Computed values

Li2Na2OTe [R-3m, no. 166]; GGA-PBEsol; cell volume per atom: 20.2 Å3/atom
copper chromium disulfide [R3m, no. 160], +3% equibiaxial strain in (0001), other strain components zero; HSE06 hybrid DFT; net magnetic moment μ: 0.75 μB/atom
scandium tantalate [Pnc2, no. 30]; SevenNet-l3i5 (machine-learned potential) (remark: without LO-TO splitting); highest Γ-point phonon frequency: 812 cm-1
AlGaN2 [P3m1, no. 156]; PET-OMat-S (machine-learned potential); heat of formation: -0.98 eV per atom
gallium antimonide; PET-OMAD-S (machine-learned potential) (remark: without LO-TO splitting); highest Γ-point phonon frequency: 214 cm-1; vs experimental value: highest zone-centre phonon 225.6 cm⁻¹ (zinc blende, Raman scattering)
Al2Ga4InYN8 [Pm, no. 6], -1.2% uniaxial strain parallel to [100]; DFT-LDA; electron effective mass m*: 0.20 m0
TiSnSrBaO6 [Pmmm, no. 47]; GGA-PBEsol; d_max from Sr to its first coordination shell: 2.846 angstrom
Ru2PbSrO6 [Amm2, no. 38], under biaxial strain of +2.4% in the (001) plane; GGA-PBEsol; unit cell dimension a: 7.575 angstrom; unit-cell parameter b: 3.294 angstrom; cell parameter along the c axis: 9.836 angstrom; ρ: 8.023 g/cm^3; average nearest-neighbor distance: 2.107 angstrom; minimum first-shell distance around Ru: 1.957 angstrom
RePtS2Se2 [P3m1, no. 156]; GGA-PBEsol (remark: doubtful: it includes the strain energy of another functional's geometry); heat of formation: -0.07 eV per atom
Cd2SSe [Pmc21]; HSE06@PBE; calculated bandgap energy: 1.66 eV
VHfS2Se2, ultrathin sheet; revPBE; density of electronic states g(E) within roughly 0.2 eV on either side of the Fermi level: 0.404 states/eV per atom; spin polarization near the Fermi level: 78.44 %; largest local spin magnetic moment μ_spin: 1.097 Bohr magnetons
NbVLi2S6 [R-3, no. 148]; GGA-PBEsol; heat of formation: -0.88 eV per atom
WZrSTe3 [P3m1]; rVV10; ρ: 7.269 g/cm^3; average nearest-neighbor distance: 2.758 angstrom; unit cell dimension a: 3.609 angstrom; cell parameter along the c axis: 13.97 angstrom; average distance from the Zr site to its 6 nearest neighbors: 2.907 angstrom
Al7As6Sb [R3m, no. 160]; GGA-PBE; hole effective mass (harmonic mean over directions): 0.301 m0
copper iron selenide [R-3m, no. 166], initially C2/m; GGA-PBEsol; net magnetic moment μ: 0.68 μB/atom
InBAsSb [Pmm2, no. 25]; LAK; density of electronic states g(E) within roughly 0.2 eV on either side of the Fermi level: 0.387 states/eV per atom; mean Fermi speed: 6.987 10⁵ m/s
Hg2STe [P3m1], +1% biaxial strain in the (0001) plane; GGA-PBEsol; cell volume per atom: 30.2 Å3/atom
HfZr2SnS8 [I-4], at 4 GPa; GGA-PBEsol; hole effective mass (harmonic mean over directions): 0.487 m0
PdCo3GeSi3 [R3, no. 146], -3.6% uniaxial strain parallel to [0001]; GGA-PBE; cell volume per atom: 12.0 Å3/atom
NaSi2N3 [Cmc2_1, no. 36], +1.12% shear deformation between [100] and [001]; r2SCAN meta-GGA; calculated bandgap energy: 4.82 eV
cubic perovskite KMnF3 [Pm-3m], spins ferromagnetic; r2SCAN meta-GGA; cell volume per atom: 14.6 Å3/atom; vs experimental value: KMnF3 (Pm-3m): volume 14.70 Å³/atom (298 K, diffraction)
baddeleyite-type NbNO [P2_1/c, no. 14], under biaxial strain of +3% in the (001) plane; GGA-PBEsol; avg. in-plane stress (+ = tension): 13.19 GPa
ScGeSbTe4 [R3m]; rVV10; heat of formation: -0.49 eV per atom
Hf3VCN3 [I4mm], +0.5% biaxial strain in the (001) plane; GGA-PBE (remark: doubtful); unit cell dimension a: 4.510 angstrom; cell parameter along the c axis: 8.969 angstrom; ρ: 11.66 g/cm^3; average nearest-neighbor distance: 2.187 angstrom; minimum first-shell distance around V: 2.074 angstrom; d_max from V to its first coordination shell: 2.420 angstrom
ZnMgO2 [P3m1, no. 156], under biaxial strain of +2.4% in the (0001) plane; RPBE; calculated minimum vertical band gap: 1.874 eV; vs experimental value: ZnMgO2 (alloy, P63mc): band gap 4.5 eV (film)
InNi4Er [F-43m, no. 216]; MACE-MPA-0 (machine-learned potential); cell volume per atom: 14.5 Å3/atom
BSb [F-43m]; GLLB-SC; hole effective mass (harmonic mean over directions): 0.202 m0
PdFe2 [P-3m1, no. 164]; PET-OMat-S (machine-learned potential); cell volume per atom: 13.3 Å3/atom
WHfO4 [Cmmm], -2.4% biaxial strain in the (001) plane; GGA-PBE; density of electronic states g(E) within roughly 0.2 eV on either side of the Fermi level: 0.778 states/eV per atom; energy relative to the unstrained structure: 13.55 meV per atom; avg. in-plane stress (+ = tension): -7.050 GPa
titanium(IV) sulfide, ultrathin sheet; r2SCAN meta-GGA; ionization energy: 6.11 eV
Cu6MoZr [Pmm2, no. 25]; MACE-MPA-0 (machine-learned potential); cell volume per atom: 13.7 Å3/atom
Sc2GaInN4 [Pm, no. 6]; MACE-MPA-0 (machine-learned potential); cell volume per atom: 14.1 Å3/atom